DFT results

HSE06@PBE gives InAlP2 (Pmc21) a calculated minimum direct band gap of 2.431 eV. As measured, Al0.5In0.5P (alloy, F-43m) has a smallest direct gap of 2.61 eV (film, 6e+17 carriers per cm³, p-type cladding layer in laser structure, photoreflectance). hybrid DFT (HSE06) gives phosphorus incorporated on the selenium sublattice in trigonal Sn3S4Se2 (P-3m1, trigonal) (1/8 substitution) a calculated largest eigenvalue gap in the neighborhood of the Fermi level of 0.670 eV, a calculated HOMO-LUMO energy gap ΔE_HL of 0.000 eV, a total spin moment per cell of 1 μB and a maximum site-projected spin moment of 0.230 μB. DFT (r2SCAN) gives rhombohedral ZnCdSe2 (11-20) (R3m, rhombohedral) (6.2-Å-thick slab) an IP of 5.92 eV. MACE-MPA-0 (machine-learned potential) gives trigonal Cu4NaO4 (P-3m1, trigonal) an enthalpy of formation of -0.66 eV atom⁻¹. DFT (r2SCAN) gives hexagonal Ga2InP3 (10-10) (P63mc, hexagonal) (10.2-Å-thick slab) a calculated electronic band gap of 1.35 eV. DFT (PBEsol) gives monoclinic HfAgRbTe3 (P21/m, monoclinic) a separation of the closest pair of atoms of 2.751 Å. DFT (r2SCAN) predicts that orthorhombic CdSb (001) (Pbca, orthorhombic) (4.3-Å-thick slab) has a calculated electronic band gap of 1.14 eV. When bulk CdSb (Pbca) is measured, the band gap is 0.46 eV (298 K). AM05 gives rock-salt HfN (001) (Fm-3m, cubic) (11.3-Å-thick slab) a calculated electronic band gap of 0.00 eV. In experiments on bulk HfN (Fm-3m), the band gap is 0 eV (a metal, no gap).